DFT results

Crystal	Symmetry	Case	Method	Remark	Result	experiment
Pb2SnSSe2	P-3m1, #164	-1% biaxial strain in the (10-10) plane	vdW-DF2	-	atomic volume 31.1 A^3/atom	-
Hg2SeTe	Pmmn, #59	on the lattice of Sn2SeTe	LDA	doubtful	DOS within ~0.2 eV of EF 0.630 states/eV per atom	-
Pd3Ag2Sn	P2/m, #10	-	MACE-MPA-0 (machine-learned potential)	-	atomic volume 17.0 A^3/atom	-
KScMnCl6	P312, #149	-	TASK	-	net magnetic moment μ 0.56 μB per atom	-
SrMgPtGe2	I-4m2, #119	+2.25% biaxial strain in the (001) plane, other dimensions held	HSE12	-	DOS within ~0.2 eV of EF 0.263 states/eV per atom; elastic strain energy 10.70 meV per atom; ⟨σ∥⟩ (tension positive) 3.539 GPa	-
CdTiBr6	R-3, #148	-	BEEF-vdW	-	K0 20 GPa	-
YAlO3	R32, #155	-	PBEsol	-	total (electronic + ionic) dielectric constant 18.2	YAlO3 (Pnma): static permittivity 16 (298 K)
MgZn3S4	C2/m	-	LC-ωPBE	-	theoretical direct gap Eg,dir 6.288 eV	Zn0.75Mg0.25S (alloy, P63mc): band gap 3.95 eV (film, 300 K, optical transmission)